With r²SCAN, we obtain for Ru1 Ta2 Ti1 (F-43m, no. 216) (at 9 GPa) (remark: without LO-TO splitting) a highest-frequency Γ mode without LO–TO splitting of 271 cm⁻¹. With GGA-PBEsol, we obtain for Ca2 Cd1 Se6 Zn3 (P3m1, no. 156) (remark: doubtful) an ε_∞ (isotropic average) of 6.241 and a n_∞ (orientational average) of 2.498. Calculations on In3NPSb (P3m1) with r²SCAN (remark: doubtful) yield an ab-plane electron-phonon resistivity at 300 K of 65.70 μΩ cm, a c-axis resistivity due to electron-phonon scattering at 300 K of 233.1 μΩ cm, a λ_ep of 0.326 and an electron mean free path (EMFP) at 300 K of 8.514 nm. Calculations on Ag1 Sc1 Sn1 (P-6m2, no. 187) with optB88-vdW yield a mean atomic volume of 21.0 Å3/atom. In experiments on Ag1 Sc1 Sn1 (P-62m), the volume is 20.94 Å³/atom (293 K, diffraction).